Simulation summary

crystal  symmetry  system  method  volume per atom [Å³/atom]  experimental value
monoclinic LiHgBr₃  C2/m, no. 12  -  optB88-vdW  29  -
hexagonal CrSi₂  -  at 5 GPa  r2SCAN  11  CrSi2 (P6422) at ambient pressure: volume = 12.02 Å³/atom (diffraction)
cubic MgTe  F4̄3m, no. 216  +2.4% biaxial strain in the (001) plane  PBEsol  34  unstrained MgTe (P63mc): volume = 32.42 Å³/atom (diffraction)
triclinic PtTeCl₂  P1̄, no. 2  -  vdW-DF-cx  23  -
rock salt SnSe  Fm3̄m, no. 225  -4.5% uniaxial strain along [111]  Hartree-Fock+SOC  31  unstrained SnSe (Fm-3m): volume = 27.27 Å³/atom (diffraction)
trigonal Sc₂AuCuGe₂  P3m1, no. 156  -  PBEsol  17  -
kesterite Ag₂ZnSiS₄  -  -  PBEsol  20  -
orthorhombic LuAlTa₂O₈  Cmmm, no. 65  -  MS1  12  -
trigonal B₄N₃As  P3m1, no. 156  -  PBEsol  7  -
monoclinic K₂Li₂SnSe₄  C2/m, no. 12  -  PET-OMat-S (machine-learned potential)  26  -
cubic Cs₃NaS  Pm3̄m, no. 221  -  PET-MAD-S 1.6 (machine-learned potential)  64  -
rhombohedral ZnSnN₂  R3̄m, no. 166  -  mBEEF  11  -
WPd2  Immm  +1% biaxial strain in the (001) plane  r²SCAN+D3(BJ)  15  -
La5YSnSiC2  Immm  -  PET-MAD-S 1.6 (machine-learned potential)  26  -
tetragonal La₄YLiS₈  I4̄, no. 82  -  HSE06  23  -
RhPtZnCd  Pmmm  -  r²SCAN+D3(BJ)-ATM  15  -